Simulation summary

ScNbSi₂ in Pmn2₁, No. 31, (100) slab, t_film = 7.3 Å / GGA-PBE / work function: 3.83 eV
Co₂Pd, (001)-cut slab, approximately 12 Å thick, {110} in cubic notation, with iron replacing the outermost cobalt / GGA-PBEsol / work function: 3.96 eV
IrPdGe in P4/nmm, No. 129, (100) slab, t_film = 5.8 Å / GGA-PBEsol / work function: 4.96 eV
ScInNb₂S₄Se₄ in Cm, No. 8, 2D form, 1-layer-thick film / PBE+D3(BJ) / work function: 5.53 eV
Si₃CGe₂ in P3m1, No. 156, (11-20) slab, t_film = 5.4 Å / GGA-PBE / work function: 4.79 eV
CuZnS₄ in P2₁/c, No. 14, (001) slab, t_film = 8.9 Å / GGA-PBEsol / work function: 5.20 eV
BaSi in Cmcm, (001) surface, 4.1 Å film / DFT-LDA / work function: 1.85 eV
WC-type NbN in P-6m2, (11-20) surface, 4.4 Å film / GGA-PBE / work function: 3.81 eV; vs experiment: NbN (phase not stated): work function 3.92 eV
TaW in Cmmm, (010) surface, 11.6 Å film / GGA-PBE / work function: 4.78 eV
CaFe2PAs in I4mm, (100) surface, 5.8 Å film / GGA-PBEsol (remark: doubtful) / work function: 4.13 eV
rock-salt ScN in Fm-3m, (001) surface, 15.8 Å film / GGA-PBEsol / work function: 3.64 eV
TiGeSi in F222, No. 22, (110) slab, t_film = 4.2 Å / GGA-PBE (remark: doubtful) / work function: 3.88 eV
rutile VO2 in P42/mnm, (100) surface, 6.8 Å film / r2SCAN meta-GGA / work function: 5.51 eV; vs experiment: VO2 (P21/c): work function 4.81 eV
VSi₂, (0001)-cut slab, film thickness ~8 Å / GGA-PBE (remark: doubtful) / work function: 4.15 eV
ordered Hf₀.₂Ti₀.₈N in Immm, No. 71, (001) slab, t_film = 7.6 Å / GGA-PBE / work function: 3.06 eV
LaPt₂GeSi in Pmm2, No. 25, (010) slab, t_film = 15.1 Å / GGA-PBEsol / work function: 4.09 eV
hcp Sc in P6₃/mmc, No. 194, (10-10) slab, t_film = 5.7 Å / GGA-PBE / work function: 3.46 eV; vs experiment: Sc (hcp, P63/mmc): work function 3.5 eV
orthorhombic WTe₂, 2D form, 1-layer-thick film / DFT-LDA / work function: 4.64 eV; vs experiment: WTe2 (Pmn21): work function 4.9 eV ((001) face, laser ARPES)
LiIr₃ in Imm2, No. 44, (100) slab, t_film = 4.0 Å / GGA-PBEsol / work function: 4.54 eV
orthorhombic IrSi, (001) slab, t_film = 9.4 Å / GGA-PBEsol / work function: 4.84 eV; vs experiment: IrSi (Pnma): work function 5.08 eV (photoemission in UHV)
1T'-MoTe₂, 2D form, thickness of 2 layers / DFT-LDA / work function: 4.67 eV; vs experiment: MoTe2 (1T' (monoclinic), P21/m): work function 4.5 eV (film, UPS)
MoPt₂, (001)-cut slab, thickness ~12 Å, Pd replacing the outermost Pt atoms / r²SCAN+rVV10 / work function: 5.20 eV
Al₂Cu, (101)-cut slab, film thickness ~8 Å / GGA-PBEsol / work function: 4.51 eV
white tin (Sn), (110) slab, t_film = 4.1 Å / DFT-LDA / work function: 4.71 eV; vs experiment: Sn (I41/amd): work function 4.4 eV (W0 in W = W0 + alpha T, extrapolated to 0 K, thermionic emission)